Simulation summary

| Compound | Symmetry | System | Method | Remark | Result | measured |
|---|---|---|---|---|---|---|
| NiOs(201) slab | P4/mmm | spin-unpolarized | DFT-r2SCAN | - | surface formation energy 2.67 J/m^2 | - |
| chalcopyrite AgGaSe₂ | - | - | the study of doping limits (r2SCAN, against HSE06's band edges) | - | n-type Fermi-level pinning position below the conduction band edge 0.26 eV; p-type doping limit relative to the valence band maximum -0.25 eV; doping limit (lesser of n-type and p-type) -0.25 eV | - |
| Al₁₂Mo | Im-3 | - | r2SCAN+rVV10 | - | incompressibility 97 GPa | - |
| Al₂CuV(110) slab | P4/mmm | - | DFT-r2SCAN | - | workfunction 3.87 eV | - |
| RbS₄Se(-112) slab | P-1 | - | r2SCAN+rVV10 | - | surface formation energy 0.22 J/m^2 | - |
| Ca2HfO4 | Pbam | - | an estimate of Ce³⁺'s light (r2SCAN+U ΔSCF and a learned potential's force constants) | - | estimated Stokes shift for trivalent cerium 0.31 eV; estimated FWHM of each of the two Ce³⁺ emission bands at 300 K 239 meV | - |
| CaPd₄Sn₂(301) slab | P4₂/mnm | - | DFT-r2SCAN | - | workfunction 3.97 eV | - |
| Ca2In3Sn3 | Pmmm | (112) surface | DFT-r2SCAN | - | workfunction 3.71 eV | - |
| chalcopyrite ZnGeAs2 | I-42d | - | DFT-r2SCAN | - | V/N 22.5 Å³/atom | volume = 22.40 Å³/atom (diffraction) |
| CsSe₃TbZn(100) slab | Cmcm | atoms: as cut | r2SCAN+rVV10 | 4f levels left out | semilocal IP 4.81 eV; E_vac − E_CBM (semilocal DFT) 2.31 eV | - |
| KS₆Sc₄ | Cmcm | - | r2SCAN+rVV10 | - | calculated density 3.01 g cm⁻³; energy relative to competing phases 63 meV/atom; atomization energy per atom 5.41 eV atom⁻¹; DOS at the Fermi level 0.26 per eV per atom | - |
| GeO₆Sn₂ | P4₂/mnm | - | r2SCAN+rVV10 | - | calculated density 6.79 g cm⁻³; energy relative to competing phases 27 meV/atom; atomization energy per atom 5.03 eV atom⁻¹ | - |
| AuY₂ | Pnma | - | DFT-r2SCAN | - | V/N 26.4 Å³/atom | volume = 26.05 Å³/atom (293 K, diffraction) |
| AuCu₄Hf | F-43m | - | DFT-r2SCAN | - | incompressibility 174 GPa | - |
| BaPt₅Si₂(100) slab | Immm | - | DFT-r2SCAN | - | surface formation energy 1.14 J/m^2 | - |
| Ga₇InSb₈ | F-43m | F interstitial defect | a hydrogen-like model (on r2SCAN+rVV10's band mass) | a hydrogen-like estimate | acceptor level above the VBM 0.02 eV; ionization energy of the deepest defect level, measured from the nearer band edge 0.02 eV | - |
| Ag₃Ga₂₀KS₃₂ | I-42m | - | DFT-HSE06 | - | formation energy per atom -0.76 eV atom⁻¹ | - |
| Ac₅GeTe₄ | I4/m | - | r2SCAN+rVV10 | - | formation energy per atom -1.68 eV atom⁻¹ | - |
| YTa3N6 | P21/m | interstitial B | DFT-r2SCAN | may include the filling of a band | binding energy (BE) of one additional B atom 0.53 eV | - |
| OSr₂Te | P4/nmm | - | r2SCAN+rVV10 | - | total magnetic moment per atom 0.00 Bohr magnetons per atom | - |
| Ge₃La₅N(10-12) slab | P6₃/mcm | - | r2SCAN+rVV10 | - | workfunction 2.36 eV | - |
| AgGaTe₂ | I-42d | - | the study of doping limits (r2SCAN, against HSE06's band edges) | - | n-type Fermi-level pinning position below the conduction band edge 0.32 eV; p-type doping limit relative to the valence band maximum -0.31 eV | - |
| gaspéite (CNiO₃) | - | - | DFT-r2SCAN | - | formation energy per atom -1.41 eV atom⁻¹ | formation enthalpy = -1.409 eV/atom (298 K) |
| Sr2YTaO6 | P21/c | - | DFT-r2SCAN | - | V/N 14.1 Å³/atom | volume = 14.04 Å³/atom (293 K, diffraction) |
| Ge₃Lu₅(11-22) slab | P6₃/mcm | - | DFT-r2SCAN | - | surface formation energy 1.37 J/m^2 | - |
| HgMgS₄Zn₂ | I-42m | - | DFT-r2SCAN | - | total magnetic moment per atom 0.00 Bohr magnetons per atom | - |
| AuNi₄Zr | F-43m | - | DFT-r2SCAN | - | calculated density 11.15 g cm⁻³; energy relative to competing phases -106 meV/atom; atomization energy per atom 5.05 eV atom⁻¹; DOS at the Fermi level 0.46 per eV per atom | - |
| LiSn₃ | Pm-3m | - | r2SCAN+rVV10 | - | elastic shear modulus 9 GPa; E 24 GPa | - |
| LiTe₆Ti₃ | P-3m1 | - | r2SCAN+rVV10 | - | calculated density 5.89 g cm⁻³; energy relative to competing phases 11 meV/atom; atomization energy per atom 4.02 eV atom⁻¹; DOS at the Fermi level 0.51 per eV per atom | - |
| O₆Pb₃Te | C2/c | - | r2SCAN+rVV10 | - | calculated band gap Eg 2.52 eV | - |
| CaPt2AlSi | P4/nmm | neutral Ca vacancy, Ca-rich | DFT-r2SCAN | - | formation energy E_f 3.42 eV | - |
| AsMo₁₅O₄₈Y₁₆(011) slab | P-1 | - | r2SCAN+U | may be polar | surface formation energy 1.71 J/m^2 | - |